At the rev-vdW-DF2 level, a 2D form of brucite MgH₂O₂ (number of layers: 1) shows a calculated VBM–CBM gap of 3.0 eV.
According to DFT (PBE), B3 zirconium(IV) carbide has a calculated VBM–CBM gap of 0.5 eV.
According to DFT (LDA), a (10-10) film of MnSb (about 10 Å thick, with As for the outermost Sb) has a calculated VBM–CBM gap of 0.0 eV.
According to HSE06@PBE, the (101̄0) surface plane of hexagonal ZnTe (zinc telluride) [P6₃mc, #186] (film thickness 11.1 Å) has a calculated VBM–CBM gap of 2.2 eV. When bulk ZnTe (phase not stated) is measured, the band gap is 2.26 eV (300 K, direct; zincblende and wurtzite not distinguished).
According to DFT (PBE), the (110) surface of cubic CsO4Cl [F-43m] (5.7 Å film) (remark: doubtful: the cells may differ in a second way, such as a distortion that only some of them made, so their differences needn't come from the stated change) has a calculated VBM–CBM gap of 5.3 eV.
According to SCAN, BaSrZrSnO6 [I-4] has a calculated VBM–CBM gap of 4.7 eV.
According to HSE06@PBE, the orthorhombic Cs₃HF₂(001) surface [Immm, #71] (film thickness 12.8 Å) has a calculated VBM–CBM gap of 3.3 eV.
At the DFT (r2SCAN) level, the t-hafnium dioxide(100) surface (film thickness 7.1 Å) shows a calculated VBM–CBM gap of 4.3 eV. As measured, HfO2 (phase not stated) has a band gap of 6.0 eV (gate oxide).
According to HSE06@PBE, monoclinic zirconium oxide [P2₁/c, #14] has a calculated VBM–CBM gap of 5.6 eV. Measurements on it find a band gap of 5.3 eV.
According to RPBE, the (110) surface of CsKS [F-43m] (5.5 Å film) (remark: doubtful) has a calculated VBM–CBM gap of 2.2 eV.
At the DFT (PBE) level, TlF3 [R-3c] shows a calculated VBM–CBM gap of 1.7 eV.
According to DFT (LDA), the (101̄0) surface plane of hexagonal SiC (carborundum) [P6₃/mmc, #194] (film thickness 4.9 Å) (remark: doubtful: the gap is so narrow that the bands may be crossed or inverted) has a calculated VBM–CBM gap of 0.0 eV. In the lab, bulk SiC (phase not stated) shows a band gap of 2.3 eV (298 K, one of two polymorphs).
At the hybrid DFT (HSE06) level, the (0001) surface of trigonal Te [P3221] (7.9 Å film) shows a calculated VBM–CBM gap of 0.0 eV. When bulk Te (P3221) is measured, the band gap is 0.33 eV.
At the DFT (PBE) level, tetragonal BaSnTi₂O₆ (barium tin titanium oxide) [I4mm, #107] shows a calculated VBM–CBM gap of 1.5 eV.
According to PBE0, tetragonal CdAs₂ (cadmium diarsenide) [I4₁22, #98] has a calculated VBM–CBM gap of 1.7 eV. As measured, it has a band gap of 1.0 eV (298 K).
At the DFT (PBE) level, RhGe [P63mc] shows a calculated VBM–CBM gap of 0.0 eV. In experiments on RhGe (P213), the band gap is 0 eV (metallic, no gap).
According to PW91, monoclinic Ca₂MgCdSi₄O₁₂ [C2, #5] has a calculated VBM–CBM gap of 4.5 eV.
At the HSE06@PBE level, the hexagonal InGaO₃(101̄0) surface [P6₃/mmc, #194] (film thickness 11.4 Å) shows a calculated VBM–CBM gap of 2.8 eV. Experiment gives bulk InGaO3 (β-Ga2O3 type, C2/m) a band gap of 3.3 eV (approximate).
At the DFT (r2SCAN) level, cubic Si₃C₅ [P4̄3m, #215] shows a calculated VBM–CBM gap of 1.7 eV.
At the WC level, cubic W-Au compound WAu₇ [Im3̄m, #229] shows a calculated VBM–CBM gap of 0.0 eV.
At the DFT (LDA) level, orthorhombic CaSb₂ (calcium diantimonide) [Cmcm, #63] shows a calculated VBM–CBM gap of 0.0 eV. As measured, CaSb2 (P21/m) has a band gap of 0 eV (a metal, no gap).
According to DFT (PBE), the (100) surface plane of orthorhombic TiNbO₄ (titanium niobium oxide) [Cmmm, #65] (film thickness 6.6 Å) has a calculated VBM–CBM gap of 0.0 eV.
According to HSE06@PBE, the rhombohedral Cs₄CdAsP(112̄0) surface [R3m, #160] (film thickness 6.2 Å) has a calculated VBM–CBM gap of 0.9 eV.
According to HSE06@PBE, a sheet of MoSSe [Pnma] (4 layers) has a calculated VBM–CBM gap of 1.5 eV. Experimentally, MoSSe (P3m1) has a band gap of 1.96 eV (film, 1 layer, 13 K, scanning tunnelling spectroscopy).